{"formula": "δ′-LiAl3", "sg": "Pm-3m", "case": "+0.75% uniaxial strain along [111]", "xc": "DFT-LDA", "mean atomic volume [Å³/atom]": 15.7}
{"formula": "Al2PAs", "sg": "No. 156", "xc": "GFN1-xTB (tight binding)", "mean atomic volume [Å³/atom]": 21.4}
{"formula": "Cd2SnGeO6", "sg": "R3", "case": "at 12 GPa", "xc": "DFT-LDA", "mean atomic volume [Å³/atom]": 10.4}
{"formula": "Ir4InCuO8", "sg": "No. 216", "xc": "SevenNet-0 (machine-learned potential)", "mean atomic volume [Å³/atom]": 12.4}
{"formula": "AlGa2AsSb2", "sg": "No. 156", "xc": "DFT (PBEsol)", "mean atomic volume [Å³/atom]": 26.6}
{"formula": "Te2SO9", "sg": "No. 65", "case": "P = 4 GPa", "xc": "DFT (PBE)", "mean atomic volume [Å³/atom]": 13.1}
{"formula": "SnNbZrBa3O9", "sg": "No. 38", "xc": "SevenNet-l3i5 (machine-learned potential)", "mean atomic volume [Å³/atom]": 14.9}
{"formula": "Pt2Sn2S7Se", "sg": "No. 156", "xc": "PET-OMAD-S+D3(BJ) (machine-learned potential)", "remark": "doubtful: it relaxed to a cell whose proportions differ from the given one's by over 8%", "mean atomic volume [Å³/atom]": 18.5}
{"formula": "Pb2HfSnO6", "sg": "I4mm", "xc": "SevenNet-0 (machine-learned potential)", "mean atomic volume [Å³/atom]": 14.3}
{"formula": "Ni6GeSi", "sg": "No. 123", "case": "+1% isotropic strain within the (001) plane", "xc": "DFT (PBEsol)", "mean atomic volume [Å³/atom]": 10.8}
{"formula": "IrCoGeSi", "sg": "P21", "case": "-0.75% uniaxial strain along [100]", "xc": "DFT (PBE)", "mean atomic volume [Å³/atom]": 13.3}
{"formula": "In2O3", "sg": "Pbcn", "case": "-0.5% biaxial strain in the (100) plane", "xc": "PET-MAD-S 1.6 (machine-learned potential)", "mean atomic volume [Å³/atom]": 12.3, "expt.": "unstrained In2O3 (R-3c): volume 12.61 Å³/atom (diffraction)"}
{"formula": "NiAl", "sg": "C2/m", "case": "+2% biaxial strain in the (010) plane", "xc": "r2SCAN meta-GGA", "mean atomic volume [Å³/atom]": 12.5, "expt.": "unstrained NiAl (Pm-3m): volume 11.96 Å³/atom (diffraction)"}
{"formula": "Ni3PdPt2Fe2", "sg": "No. 25", "xc": "EAM (force field)", "mean atomic volume [Å³/atom]": 12.3}
{"formula": "Mg2C (dimagnesium carbide)", "sg": "No. 225", "case": "uniaxial strain ε = -3.6% along [001]", "xc": "DFT (PBEsol)", "mean atomic volume [Å³/atom]": 12.8}
{"formula": "AlCo2Ti", "sg": "No. 123", "case": "uniaxial strain ε = -1.5% along [001]", "xc": "r2SCAN meta-GGA", "mean atomic volume [Å³/atom]": 12.2}